First-principles data

| formula | space group | case | functional | volume in the local-density approximation [Å³ per atom] | LDA formation energy [eV per atom] | measured |
|---|---|---|---|---|---|---|
| Pd₂Si (palladium silicide) | P6̄2m, No. 189 | compare: elements | LDA | 13.56 | -0.771 | volume 13.94 Å³/atom (diffraction), formation enthalpy -240.2 kJ/mol |
| Hf₃GeO₈ | Pca2₁, No. 29 | compare: mixture | LDA | 10.34 | -3.378 | - |